## NaBiSe2 in Fd-3m
G0W0 with spin-orbit coupling results
computed VBM–CBM gap: 1.6 eV

## Ba7 Cu1 Nb16 O48 in #6
r2SCANh results
E$_{f}$: -3.0 eV/atom

## ordered Ge$_{0.5}$Si$_{0.5}$O$_{2}$ in #152
DFT (r2SCAN) results
shear modulus: 35 GPa
modulus of elasticity: 83 GPa

## F6 Rb3 Y1 in #206
r2SCAN+rVV10 results
mass density: 3.47 g/cc
formation energy ΔE$_{cp}$ relative to the most competing phases: 60 meV per atom
cohesive energy E$_{c}$: 4.77 eV/atom

## Al1 F31 Mg7 O1 Zn8 in #35
hybrid DFT (HSE06) results
computed minimum direct band gap: 4.97 eV

## Bi1 Hg1 Pd4 Zn2 in #139
DFT (r2SCAN) results
shear modulus: 18 GPa
modulus of elasticity: 51 GPa

## C3 N1 Ti4 in #221, pH: 1
a Pourbaix diagram (r2SCAN, with tabulated energies of ions and oxides) results
Pourbaix decomposition energy at pH 1 and 0.3 V: 1.89 eV/atom
dissolved plus gaseous atom fraction on an O- and H-free basis (pH = 1, E = 0.3 V): 100 %
volume ratio of oxygen-containing solid products to the parent phase at pH 1 and 0.3 V: 0.0

## B7 C2 N7 in #8
hybrid DFT (HSE06) results
computed VBM–CBM gap: 3.2 eV

## As1 Ga1 Si1 in #31
G0W0 with spin-orbit coupling results
computed VBM–CBM gap: 1.6 eV

## Mn1 Ni1 P1 in #62
DFT (r2SCAN) results
elongation of the equilibrium morphology: 1.09
equilibrium crystal shape (ECS) flatness: 1.03
surface area fraction of the dominant form on the equilibrium crystal shape: 39 %
average surface energy of the equilibrium crystal shape: 1.31 J m⁻²
E$_{f}$ of a 5 nm nanoparticle: -0.516 eV/atom
sphericity Ψ of the equilibrium particle shape: 0.94

## F11 H8 N3 O2 Zn8 in #1
DD-RSH-CAM with spin-orbit coupling results
computed VBM–CBM gap: 8.0 eV

## Bi3MnGe2O11 in Pnnn
DFT (r2SCAN) results
atomic volume: 11 Å³/atom